Calculated properties

At the HSE level, LiSnF$_{3}$ (space group R3m) (on the lattice of LiGeF3) shows a calculated direct band gap of 5.148 eV.

At the vdW-DF level, sinoite (disilicon dinitride oxide) (+3% biaxial strain in the (001) plane) shows a calculated direct band gap of 5.014 eV.

According to DD-PBE0, Mg$_{2}$HgZnS$_{4}$ (space group R3m) has a calculated direct band gap of 2.446 eV.

At the HSE level, K$_{3}$InBr$_{4}$ (space group I4/mmm) (+2.4% biaxial strain in the (001) plane) shows a calculated direct band gap of 3.276 eV.

At the TASK level, In$_{5}$Ga$_{2}$P$_{7}$ (space group R3m) shows a calculated direct band gap of 1.438 eV.

At the r²SCAN+D3(BJ) level, KPtO$_{6}$I (space group P312) (+0.75% biaxial strain in the (11-20) plane) shows a calculated direct band gap of 2.620 eV.

At the GGA-PBEsol level, KMgBi (space group P4/nmm) (at 2 GPa) shows a calculated direct band gap of 0.698 eV. In experiments on KMgBi (P4/nmm) at ambient pressure, the band gap is 0.02 eV (single crystal, 5.2 K, scanning tunnelling spectroscopy).

At the r²SCAN0 level, H$_{2}$SeCl (space group P1) (at 2 GPa) shows a calculated direct band gap of 4.503 eV.

According to GFN1-xTB (tight binding), AlB$_{4}$N$_{5}$ (space group R3m) has a calculated direct band gap of 1.084 eV.

According to revPBE0, Mg$_{2}$SeTe (space group P3m1) has a calculated direct band gap of 3.347 eV.

At the HSE level, Cu$_{2}$InGaS$_{4}$ (space group I-4) (+5.4% shear strain between [001] and [110]) shows a calculated direct band gap of 1.622 eV, an energy relative to the unstrained structure of 8.171 meV per atom and a shear stress of 2.389 GPa.

According to GGA-PBEsol, Mg$_{2}$ZnO$_{3}$ (space group Immm) (at 8 GPa) has a calculated direct band gap of 3.860 eV.

At the HSE level, Al4NP3 (space group P3m1) shows a calculated direct band gap of 1.246 eV and a directionally averaged hole effective mass (harmonic mean) of 0.437 mₑ.

At the r²SCAN+D3(BJ) level, InCl2Br (space group C2/m) (+4.5% shear strain between [010] and [001]) shows a calculated direct band gap of 3.767 eV.

According to HSE, LiIn$_{2}$NbO$_{6}$ (space group R3) has a calculated direct band gap of 4.539 eV.

At the GGA-PBEsol level, BeCd2S3 (space group Cmc21) shows a calculated direct band gap of 1.981 eV.

At the HSE12 level, Ba$_{3}$Sr$_{3}$P$_{3}$ICl$_{2}$ (space group Cm) shows a calculated direct band gap of 2.439 eV.

According to HSE, Zn$_{4}$SeS$_{2}$Te (space group Cm) (+2.4% uniaxial strain along [100]) has a calculated direct band gap of 1.587 eV, an energy relative to the unstrained structure of 3.188 meV per atom and a uniaxial tensile stress (negative in compression) of 1.876 GPa.

According to GGA-PBEsol, KCdTlCl6 (space group P312) has a calculated direct band gap of 2.432 eV.

According to M06-SX, Ga$_{4}$NPSbAs (space group I-4) has a calculated direct band gap of 1.681 eV.

According to DFT-LDA, PbCd$_{3}$Se$_{3}$Te (space group Pmm2) (+3% biaxial strain in the (010) plane) has a calculated direct band gap of 1.409 eV.

According to LDA+U, delafossite CuInO2 (space group R-3m) has a calculated direct band gap of 1.184 eV.

At the HSE03 level, MgGeP2 (space group P-4m2) (-0.5% uniaxial strain along [100]) shows a calculated direct band gap of 0.893 eV, an energy relative to the unstrained structure of 0.207 meV per atom and a uniaxial tensile stress (negative in compression) of -0.589 GPa. As measured, unstrained MgGeP2 (sphalerite, F-43m) has a band gap of 2.0 eV.

At the GW (G₀W₀@HSE06) level, Ga$_{3}$AlP$_{2}$Sb$_{2}$ (space group Cmm2) (+4.5% uniaxial strain along [001], other dimensions held) shows a calculated direct band gap of 0.923 eV.

According to PBEsol+D3(BJ), cinnabar-type mercuric selenide (space group P3$_{2}$21) has a calculated direct band gap of 0.573 eV. Experiment gives HgSe (F-43m) a band gap of 0.0 eV (zero-gap material).

According to mBJ, HgCd$_{3}$Se$_{2}$Te$_{2}$ (space group Amm2) has a calculated direct band gap of 1.020 eV.

At the DFT-LDA level, YNaOS (space group R-3m) shows a calculated direct band gap of 2.808 eV.

According to GGA-PBEsol, B$_{2}$Ga$_{2}$Al$_{3}$As$_{7}$ (space group R3m) has a calculated direct band gap of 0.212 eV.

According to MS-PBEl, MgY$_{2}$SiO$_{6}$ (space group I4/m) (on the lattice of MgLa2SiO6) has a calculated direct band gap of 4.053 eV.

According to DFT-LDA, tetragonal InAgCl4 (space group I-4) (P = 6 GPa) has a calculated direct band gap of 1.810 eV.

According to BEEF-vdW, SrLi$_{2}$O$_{2}$ (space group I4$_{1}$/amd) has a calculated direct band gap of 3.326 eV.

According to evGW0@PBEsol, Sr$_{3}$Sc$_{2}$O$_{5}$Te (space group P4/mmm) has a calculated direct band gap of 3.830 eV and a median optical transition energy of 7.850 eV.